DFT results

| Formula | Space group | System | Functional | Result | measured |
|---|---|---|---|---|---|
| orthorhombic Ca2MgSe3 | Immm | - | MACE-MPA-0 (machine-learned potential) | lowest optical phonon frequency at Γ (imaginary shown as negative) -33.62 cm^-1 | - |
| trigonal ordered Zn0.5Hg0.5Se0.25Te0.75 | P3m1 | -0.8% biaxial strain in the (10-10) plane | PET-MAD-S 1.6 (machine-learned potential) | lowest optical phonon frequency at Γ (imaginary shown as negative) 22.29 cm^-1 | - |
| orthorhombic BaCdF4 | Cmcm | - | PET-MAD-S 1.6 (machine-learned potential) | lowest optical phonon frequency at Γ (imaginary shown as negative) -118.7 cm^-1 | - |
| α-cadmium diphosphide | - | - | GGA-PBEsol | lowest optical phonon frequency at Γ (imaginary shown as negative) 56.18 cm^-1; average κL at 300 K 9.320 W/mK; κl,avg (300 K, no isotope scattering) 9.519 W/mK | CdP2 (P43212): thermal conductivity = 15 W/(m K) (single crystal, 300 K) |